Simulation summary

InAlSeTe [No. 156], Cd-on-In substitution (Cd(In)) (next to 1 Al and 3 Te), 1 of 8 replaced; HSE (remark: doubtful); calculated largest spacing between adjacent energy levels near the Fermi level 0.862 eV; total magnetic moment per cell 0.000 μ_B; highest spin magnetic moment among all atomic sites 0.000 μ_B
PbHgTe2 [No. 160], freestanding sheet, 3-layer slab; optB86b-vdW; calculated bandgap 0.15 eV
Lu3InAl4O12 [R3]; r²SCAN; hole eff. mass (directional harmonic avg.) 1.931 m0; enthalpy of mixing ΔH_mix from the R3c end members LuAlO3 and InAlO3 7.143 meV/atom
YMnAl, (100) thin film, thickness t ≈ 10 Å (ordered-cell indices); r²SCAN; magnetization M 1.19 Bohr magnetons per atom
CsRbPdBrCl5 [No. 44]; PET-OMAD-S+D3(BJ) (machine-learned potential); Hill-averaged shear modulus GH 10.24 GPa; VRH Young's modulus 25.66 GPa; maximum phonon frequency at Γ (simulation cell) 339.7 cm^-1; enthalpy of mixing ΔH_mix from the F-43m end members CsRbPdCl6 and CsRbPdBr6 2.356 meV/atom; polycrystalline Poisson's ratio ν (Hill average) 0.253; polycrystalline longitudinal sound velocity 2.747 km/s
InGaN2 [P3m1], neutral In vacancy (site 2 of 2), 32-atom cell; GGA-PBE (remark: doubtful: the moment doesn't fit the electron count, so bands are partly filled on this k-mesh); total magnetic moment per cell 2.734 μ_B; highest spin magnetic moment among all atomic sites 0.734 μ_B
CoFe [Imma]; MEAM (force field); mean atomic volume 11.6 Å³/atom; vs experiment: CoFe (Pm-3m): volume = 11.66 Å³/atom (diffraction)
Sr2N [R-3m], (11-20) surface, 9.5 Å film; r2SCAN+D3(BJ); γ_surf 0.78 J/m^2